{"formula": "MgZn4S5", "sg": "R3m", "case": "(11-20) face, t_film = 7.8 Å", "xc": "LDA+U", "computed band gap [eV]": 2.85}
{"formula": "GaBO2S", "sg": "Ima2", "xc": "HSE06@PBE", "computed band gap [eV]": 2.68}
{"formula": "alpha-cristobalite SiO2", "sg": "P41212", "xc": "PBEsol", "computed band gap [eV]": 5.55, "experimental value": "SiO2 (phase not stated): band gap 8.95 eV"}
{"formula": "thortveitite-type Cd2As2O7", "case": "(110) face, t_film = 11.1 Å", "xc": "PBE0@PBE", "computed band gap [eV]": 4.30}
{"formula": "BeAlB", "case": "slab cut parallel to the (110) plane, ≈9 Å thick, Al → Zn substitution at the outermost Al sites", "xc": "PBEsol", "computed band gap [eV]": 0.00}
{"formula": "In3As2Sb", "sg": "P3m1", "case": "(11-20) face, t_film = 4.4 Å", "xc": "HSE06", "computed band gap [eV]": 1.98}
{"formula": "InGaAlSb3", "sg": "Imm2", "case": "(010) face, t_film = 8.9 Å", "xc": "HSE06@PBE", "computed band gap [eV]": 1.14}
{"formula": "MgHgSe2", "sg": "P3m1", "xc": "GLLB-SC", "computed band gap [eV]": 1.11}
{"formula": "CdCl2", "sg": "R-3m", "case": "2D sheet, 1 monolayer", "xc": "PBE0@PBE", "computed band gap [eV]": 6.03, "experimental value": "bulk CdCl2 (R-3m): band gap 6.4 eV (single crystal, near-normal-incidence reflectance)"}
{"formula": "CdMg3Te4", "sg": "Pm", "xc": "HSE06", "computed band gap [eV]": 2.72, "experimental value": "CdMg3Te4 (alloy, F-43m): band gap 2.8 eV (film)"}
{"formula": "Ge3Si3N8", "sg": "P-6", "xc": "HSE06", "computed band gap [eV]": 4.76}
{"formula": "rutile-type MgH2", "case": "(001) face, t_film = 15.0 Å", "xc": "PBE", "computed band gap [eV]": 3.40}
{"formula": "CrSBr", "sg": "Pmmn", "xc": "r2SCAN", "computed band gap [eV]": 0.95, "experimental value": "optical gap 1.34 eV (295 K, exciton resonance from polarised reflectance)"}
{"formula": "ScAuGe", "sg": "P63mc", "case": "(11-20) face, t_film = 8.7 Å", "xc": "PBEsol", "remark": "doubtful: the gap is so narrow that the bands may be crossed or inverted", "computed band gap [eV]": 0.08}
{"formula": "Ge4Si", "sg": "C2/m", "case": "(001) face, 16.5 Å layer with hydrogen surface passivation", "xc": "HSE06@PBE", "computed band gap [eV]": 1.41, "experimental value": "bulk Ge0.8Si0.2 (diamond, random alloy, Fd-3m): band gap 0.85 eV (300 K)"}
{"formula": "Li4AlTaO6", "sg": "Amm2", "xc": "PBEsol", "computed band gap [eV]": 3.12}
{"formula": "monoclinic HfO2", "sg": "P21/c", "xc": "HSE06@PBE", "computed band gap [eV]": 5.87, "experimental value": "band gap 5.7 eV (monoclinic)"}
{"formula": "Na6AsPS8", "sg": "P-4", "xc": "PBE+D3", "computed band gap [eV]": 1.43}
{"formula": "SnSSe", "sg": "P3m1", "xc": "RPBE+D3", "computed band gap [eV]": 0.67, "experimental value": "SnSSe (alloy, P-3m1): band gap 1.59 eV (nanostructure, diffuse reflectance)"}
{"formula": "Lu4IrCuZn2", "sg": "R-3m", "case": "(10-10) face, t_film = 6.9 Å", "xc": "r2SCAN", "computed band gap [eV]": 0.00}
{"formula": "orthorhombic SrSnO3", "sg": "Pnma", "case": "(001) face, t_film = 11.6 Å", "xc": "rSCAN", "computed band gap [eV]": 1.63, "experimental value": "bulk SrSnO3 (Pnma): optical gap 4.1 eV (roughly, an indirect gap, at an unstated temperature)"}
{"formula": "B4AlSbAs4", "sg": "Cm", "xc": "PBE", "computed band gap [eV]": 0.61}
{"formula": "In2AlSb2As", "sg": "Imm2", "case": "(010) surface, 6.6 Å film", "xc": "PBE", "computed band gap [eV]": 0.25}
{"formula": "wurtzite AlN", "case": "(11-20) face, t_film = 9.4 Å", "xc": "LAK", "computed band gap [eV]": 3.53, "experimental value": "bulk AlN (P63mc): band gap 6.0 eV (direct)"}
{"formula": "TiMo2Co2Si3", "sg": "Cmcm", "xc": "RPBE", "computed band gap [eV]": 0.00}
{"formula": "GaAl2P3", "sg": "P3m1", "case": "(11-20) face, t_film = 7.7 Å", "xc": "LDA", "computed band gap [eV]": 1.22}
{"formula": "CaAlAs", "sg": "P3m1", "xc": "PBE+D3(BJ)", "computed band gap [eV]": 0.00}
{"formula": "CoCuAl", "sg": "P3m1", "case": "(11-20) face, t_film = 6.7 Å", "xc": "PBE", "computed band gap [eV]": 0.00}
{"formula": "Ti2HfSnS8", "sg": "C222", "xc": "PBE0", "computed band gap [eV]": 1.81}
{"formula": "Al4AsP3", "sg": "P-43m", "xc": "B3LYP", "computed band gap [eV]": 2.68}
{"formula": "RuPdSi4", "sg": "R-3m", "xc": "AM05", "computed band gap [eV]": 0.00}
{"formula": "Ba3SrAl2Nb2O12", "sg": "I4mm", "xc": "HSE06@PBE", "computed band gap [eV]": 2.43}